Computed values

HSE06, on the structure from r2SCAN+U run on trigonal Al₄V₂O₉ (#165) finished: electronic permittivity = 3.73
r2SCAN run on monoclinic Cd₂Ge₂AsP₃ (#5), (111̄) slab finished: surface energy = 0.68 J/m2
r2SCAN run on hexagonal Zr₅GaSn₃ (#193), (112̄2) slab finished: surface energy = 1.62 J/m2
r2SCAN+rVV10 run on tetragonal Ta₅W₃ (#123) finished: width of the hyperbolic range of photon energy = 0.00 eV, chroma C* = 2, lightness L* = 77, redness a* = -1, yellowness b* = 2, least plasma energy over polarisations = 5.65 eV
Boltzmann equation in r2SCAN run on GaAlN2 (Pna21), temperature: 300 finished: mean lattice thermal conductivity in r2SCAN at 300 K = 108.7 W/(m K), lattice thermal conductivity in its worst direction at 300 K by the Boltzmann equation in r2SCAN = 107.06 W/(m K), ratio of the best direction's lattice thermal conductivity to the worst's at 300 K by the Boltzmann equation in r2SCAN = 1.04, mean width of the phonons, as a share of their frequency, at 300 K by the Boltzmann equation in r2SCAN = 0.32 %, share of the lattice thermal conductivity that is tunnelling between modes at 300 K by the Boltzmann equation in r2SCAN = 0.14 %
r2SCAN run on monoclinic HfZrO₄ (#14), (010) slab finished: surface energy = 1.40 J/m2
r2SCAN run on orthorhombic Ca₃Sn₅ (#63) finished: density = 5.23 g/cm³, energy above competing phases = 47 meV/atom, cohesive energy = 3.37 eV/atom, states at Fermi level = 0.36 per eV per atom
r2SCAN run on MnPt2Se6 (C2/m), (201) surface finished: surface energy = 0.28 J/m2
derived from displacements and Berry phases for the dielectric response (r2SCAN+U) run on monoclinic Lu₂NiMnO₆ (#14) finished: mean frequency of the polar vibrations = 238 cm⁻¹
r2SCAN run on Ti5In4Al (P4/mmm) finished: formation energy = -0.29 eV/atom
r2SCAN run on tetragonal SrTe₃O₈ (#84), (211) slab finished: surface energy = 0.69 J/m2
r2SCAN+rVV10 run on RbReO4 (I41/a) finished: bulk modulus = 27 GPa [lab value: bulk modulus 19.5 GPa (synchrotron powder XRD in a diamond-anvil cell)]
r2SCAN run on monoclinic CaMg₃Zn (#11) finished: phonon-limited resistivity at 300 K along the best direction in r2SCAN, with any correction for spin-orbit coupling = 9.70 μΩ cm
Boltzmann equation in the hybrid HSE06 run on tetragonal Na₂ZnSiTe₄ (#121) finished: mean width of the phonons, as a share of their frequency, at 300 K by the Boltzmann equation in HSE06 = 16.29 %
r2SCAN+rVV10 run on icosahedral boron arsenide (B₆As) finished: density = 3.61 g/cm³, energy above competing phases = -177 meV/atom, cohesive energy = 6.02 eV/atom [lab value: density 3.58 g/cm³ (rhombohedral)]
Boltzmann equation in the hybrid HSE06 run on warwickite MgScO(BO₃) finished: share of the lattice thermal conductivity that is tunnelling between modes at 300 K by the Boltzmann equation in HSE06 = 12.80 %, mean width of the phonons, as a share of their frequency, in HSE06 at 300 K = 3.1 %, mean lattice thermal conductivity at 300 K by the Boltzmann equation in HSE06 = 5.26 W/(m K)
r2SCAN run on monoclinic Cu₂MoO₅ (#12) finished: shear modulus = 21 GPa, Young's modulus = 57 GPa
r2SCAN with spin-orbit coupling run on hexagonal Cs₆MgS₄ (#186) finished: share of Rashba's pattern in the conduction edge's spins in r2SCAN = 0.00 %, valley splitting of the valence edge in r2SCAN = 0.000 meV
r2SCAN+rVV10 run on Al4SnSb2Se (I-42m), (110) surface finished: surface energy = 0.73 J/m2
r2SCAN run on monoclinic Hf₂Ti₂C₃ (#12) finished: bulk modulus = 195 GPa
r2SCAN run on YNi2Al3 (P6/mmm) finished: magnetic moment = 0.00 μB/atom
r2SCAN with the gap of HSE06, with independent particles run on wurtzite-derived Zn₃WN₄ finished: highest principal refractive index at 532 nm = 2.65
HSE06 run on MgZr2O5 (Cmcm) finished: highest vibration at Γ, without the longitudinal shift, in HSE06 = 736 cm⁻¹, scattering efficiency of the strongest Raman line above 50 cm⁻¹ in HSE06 = 88.4 10⁻⁹ per cm and steradian, scattering efficiency of all the Raman lines above 50 cm⁻¹, longitudinal ones aside, in HSE06 = 372.7 10⁻⁹ per cm and steradian, share of the strongest Raman line in the spectrum's area, in HSE06 = 24 %, frequency of the strongest Raman line in HSE06 = 616 cm⁻¹
r2SCAN+rVV10 run on rhombohedral Pr₂TeS (#160) (remark: only rough, in a semimetal) finished: ratio of the second-greatest to the greatest of the three principal plasma energies = 1